DFT results

Crystal, Symmetry, System, Theory, Calculated band gap [eV], measured
ordered AgIn0.5Ga0.5Te2, I-4, -, HSE06, 1.08, "AgIn0.5Ga0.5Te2 (alloy, I-42d): band gap 1.12 eV (film, 295 K, optical absorption edge)"
Ga2NSb, Pmc2_1, +1.2% uniaxial strain along [100], r2SCAN+SOC, 0.00, -
zircon-type ScVO4, -, -, DD-r2SCANH, 4.90, "optical gap 3.49 eV (77 K, lowest band of the luminescence excitation spectrum)"
BaAu2Si2, I4/mmm, -, HISS+SOC, 0.00, -
ScPt3Al2, P4/mmm, on the lattice of ScIr3Al2, rSCAN, 0.00, -
Hf2N, I4_1/amd, on the lattice of Ti2N, r²SCAN, 0.00, -
TiAg2In4, P4/mmm, -, LDA, 0.00, -
MgZrO3, R-3, -, HLE17, 4.95, -
TaWMo2P4, Pmm2, -, AM05, 0.00, -
ordered Cs0.5K0.5CaSb, P4mm, -, DSH+SOC, 2.49, -
ordered Hf0.5Ti0.5SSe, P1, -, r2SCAN+D3(BJ), 0.28, -
SrLaAg2Sb2, P-3m1, -, optPBE-vdW, 0.00, -
CsKPbF6, P3m1, -, HSE06, 5.87, -
CaMgAsCl, R-3m, -, HSE06+D3(BJ), 2.63, -
chalcopyrite CuInS2, -, -, HSE06, 1.20, band gap 1.55 eV (bulk)
MgPb2Se3, P-3m1, -, HISS+SOC, 0.61, -